Calculated properties

We ran MACE-MPA-0+D3(BJ) (machine-learned potential) on Sn2ZnO3 (space group Pmn21) and found that its softest optical mode frequency at q = 0 (negative if unstable) is 21.91 1/cm.
We ran HSE06 on Zr substituting for La in La2Cu2O5 (space group P42/m) (1 in 8) (remark: doubtful: the cells may differ in a second way, such as a distortion that only some of them made, so their differences needn't come from the stated change) and found that its N(E) within ~0.4 eV of EF is 0.177 states/eV per atom.
We ran r2SCAN on Bi_Sn in tetragonal Ag₂MnSnS₄ (space group I-4) (1 in 4) and found that its substitution energy is 1.44 eV.
When In_Zr (site 1 of 2) in trigonal HfZrSe₂Te₂ (space group P3m1) (1 in 6) is calculated with HSE06+D3(BJ), the N(E) within ~0.4 eV of EF is 0.153 states/eV per atom.
When tetragonal Ni₅Zn₂As(100) surface (space group I4/mmm) (5.4 Å film) is calculated with PBEsol, the specific surface energy is 1.88 J/m^2.
When monoclinic In₄Te₃S (space group Pm) is calculated with PET-MAD-S 1.6+D3(BJ) (machine-learned potential) (remark: doubtful: it relaxed to a cell whose proportions differ from the given one's by over 8%), the volume is 29.5 Å³ per atom.
When LaMnSi (space group P4/nmm) is calculated with rev-vdW-DF2, the N(E) within ~0.2 eV of EF is 0.814 states/eV per atom, the near-EF spin polarization is -62.01 % and the max. atomic spin moment ms is 1.805 μ_B. In the lab, it shows an ordered moment of 3.27 μB (powder, for Mn, 1.4 K, neutron diffraction).
We ran r2SCAN on neutral Snᵢ in tetragonal LaSnSe (space group I4/mmm) (30-atom cell) and found that its largest displacement of a host atom is 0.553 Å.
We ran r2SCAN on Cl_Br (next to 1 Ca and 2 Pb) in a sheet of Ca₂PbBr₆ (1 in 18) and found that its electron affinity (EA) is 3.29 eV.
When orthorhombic Hf₂CrN₃(001) surface (space group Immm) (13.8 Å film) is calculated with r2SCAN, the WF is 3.75 eV.
We ran PBEsol on Ag_Mo in tetragonal Nb₂TiMoC₄ (space group I-4m2) (1 in 4) and found that its N(E) within ~0.4 eV of EF is 0.416 states/eV per atom.
When tetragonal Sc₂NiAl₄Si₂ (space group I4/mmm) is calculated with SevenNet-0 (machine-learned potential), the bulk modulus K is 107 GPa.